Simulation summary

When monoclinic Sr5MgS6 (C2/m) (fixed Ca5MgS6 cell) is calculated with DFT-r2SCAN, the lowest Γ-point phonon frequency excluding acoustic modes (imaginary reported as negative) is 114.9 cm^-1, the mean clamped-ion dielectric constant is 4.769 and the n∞ (orientational average) is 2.184. We ran DFT-PBEsol on triclinic Bi4O7 (P-1) (-2% isotropic strain within the (001) plane) and found that its average volume per atom is 15.0 Å³ per atom. Experimentally, unstrained Bi4O7 (P-1) has a volume of 15.47 Å³/atom (diffraction). When cubic PbZn3S4 (P-43m) is calculated with MACE-MPA-0 (machine-learned potential), the elastic modulus C11 is 64.81 GPa, the elastic modulus C12 is 40.24 GPa and the elastic modulus C44 is -6.57 GPa. We ran DFT (LDA) on tetragonal In2SnTe (I-42d) and found that its lowest Γ-point phonon frequency excluding acoustic modes (imaginary reported as negative) is 34.30 cm^-1. When tetragonal Y3LiCu2 (P4/mmm) (fixed Y3PdCu2 cell) is calculated with DFT-PBEsol, the ρ(300 K) is 26.1 μΩ·cm. When trigonal ordered In0.5Ga0.5Te (P3m1) (+2.4% isotropic strain within the (0001) plane) is calculated with HSEsol, the theoretical smallest valence-to-conduction band gap at the same k-point is 0.331 eV. We ran DFT-PBEsol on TiNiAl2 (P4/mmm) and found that its elastic modulus C13 is 106.4 GPa, its elastic modulus C33 is 191.2 GPa, its elastic modulus C44 is 117.2 GPa, its ν (Hill average) is 0.256, its polycrystalline longitudinal sound velocity is 7.155 km s⁻¹ and its aggregate shear-wave velocity VS is 4.099 km s⁻¹. We ran GW (G0W0@HSE06) on trigonal ordered ZnS0.5Te0.5 (P3m1) and found that its theoretical Eg is 1.75 eV. In experiments on ZnS0.5Te0.5 (alloy), the band gap is 2.36 eV. When monoclinic ordered CaHf0.5Zr0.5As2 (P2/m) is calculated with DFT-HSE06, the average volume per atom is 22.9 Å³ per atom. When hexagonal ordered LaAg3Al0.5Ga1.5 (P-6m2) is calculated with DFT-HSE06, the average volume per atom is 20.6 Å³ per atom. We ran DFT-PBEsol on Na2AcLuS4 (P2/m) and found that its enthalpy of formation is -1.81 eV atom⁻¹. We ran DFT-HSE06 on trigonal Ga3BN3As (P3m1) (remark: doubtful: the cell is unstable against strain in DFT) and found that its elastic modulus C11 is 219.2 GPa, its elastic modulus C12 is 129.9 GPa, its elastic modulus C13 is 4.49 GPa, its elastic modulus C33 is 36.81 GPa and its elastic modulus C44 is -8.33 GPa. We ran vdW-DF-cx on tetragonal Nb2TaMo2 (I4/mmm) and found that its DOS near EF (about ±0.2 eV) is 0.783 states/eV per atom. When Ti2VAlN2 (Imm2) is calculated with PET-OMat-S (machine-learned potential), the average volume per atom is 11.8 Å³ per atom. We ran DFT-PBEsol on tetragonal Ti3Au (P4/mmm) (remark: without LO-TO splitting) and found that its top zone-centre optical mode is 283 cm^-1. When HfBe2 (P6/mmm) is calculated with DFT-r2SCAN, the D_calc is 8.327 g/cm3, the mean nearest-neighbour (NN) spacing is 2.352 angstrom, the cell length a is 3.775 angstrom, the c-axis lattice parameter is 3.176 angstrom and the mean distance between the beryllium site and the 11 closest atoms is 2.643 angstrom. When it is measured, the density is 8.322 g/cm³ (X-ray density) and a = 3.787, c = 3.159 Å (AlB2 type). When tetragonal ordered AlP0.4As0.6 (I-4m2) (-2% isotropic strain within the (110) plane) is calculated with DFT (LDA), the average volume per atom is 20.9 Å³ per atom. We ran DFT-HSE06 on triclinic La3AuS6 (P-1) (-3.6% isotropic strain within the (001) plane) and found that its theoretical smallest valence-to-conduction band gap at the same k-point is 1.818 eV, its strain energy Es is 23.16 meV/atom and its mean biaxial stress (tension positive) is -4.061 GPa. When orthorhombic Tl3NbO4 (Imm2) (pressure: 4 GPa) is calculated with optB88-vdW, the theoretical smallest valence-to-conduction band gap at the same k-point is 2.599 eV. We ran DFT-r2SCAN on FeSb2 (I4/mcm) (remark: doubtful) and found that its average volume per atom is 20.5 Å³ per atom. In experiments on FeSb2 (Pnnm), the volume is 20.32 Å³/atom (diffraction). We ran DFT-r2SCAN on SrPtZn2 (R3m) and found that its DOS near EF (about ±0.2 eV) is 0.455 states/eV per atom, its ⟨vF⟩ is 6.297 10⁵ m/s, its directionally averaged bare plasma frequency is 5.329 eV, its bare in-plane plasma frequency ωp,ab is 6.113 eV, its orientationally averaged ρλ figure of merit is 13.85 10⁻¹⁶ Ω m² and its ρ0λ within the basal plane is 11.20 10⁻¹⁶ Ω m². We ran DFT-PBEsol on Y3Pd2Zn (P4/mmm) and found that its enthalpy of formation is -0.70 eV atom⁻¹. We ran HISS on trigonal Sn2TiS2Se4 (P3m1) and found that its theoretical Eg is 1.20 eV. When TiTa3N4 (P-6m2) (on the lattice of TiMo3N4) is calculated with DFT-HSE06, the theoretical Eg is 0.00 eV. We ran DFT-r2SCAN on LaAsO3 (R3m) and found that its low-frequency dielectric constant is 8.2. We ran DFT-r2SCAN on Hf4CoPd (P4/mmm) and found that its DOS near EF (about ±0.2 eV) is 0.756 states/eV per atom, its spin polarization near the Fermi level is 3.00 % and its largest local spin magnetic moment μ_spin is 1.353 Bohr magnetons. When rhombohedral Pt2Au3 (R-3m) (+2% isotropic strain within the (0001) plane) is calculated with DFT (LDA), the DOS near EF (about ±0.2 eV) is 0.500 states/eV per atom. We ran vdW-DF-cx on tetragonal zircon BiVO4 (I41/amd) (+2.25% biaxial strain in the (001) plane) and found that its lowest Γ-point phonon frequency excluding acoustic modes (imaginary reported as negative) is 72.91 cm^-1. We ran DFT-PBEsol on tetragonal Li2BaSbP (I4mm) and found that its lowest Γ-point phonon frequency excluding acoustic modes (imaginary reported as negative) is 67.02 cm^-1. We ran DFT-PBEsol on Mg2Sc6NO (Fm-3m) (remark: without LO-TO splitting) and found that its top zone-centre optical mode is 441 cm^-1. When VWS2Se2 (Cm) (on the lattice of MoWS2Se2) is calculated with r²SCAN+SOC, the DOS near EF (about ±0.2 eV) is 0.473 states/eV per atom. We ran DD-r²SCANH on pyrite-type GeN2 (Pa-3) and found that its theoretical smallest valence-to-conduction band gap at the same k-point is 4.484 eV.